DFT results

[PBEsol] cubic CaF2: mean atomic volume = 13.3 A^3/atom [expt.: volume = 13.59 Å³/atom (diffraction)]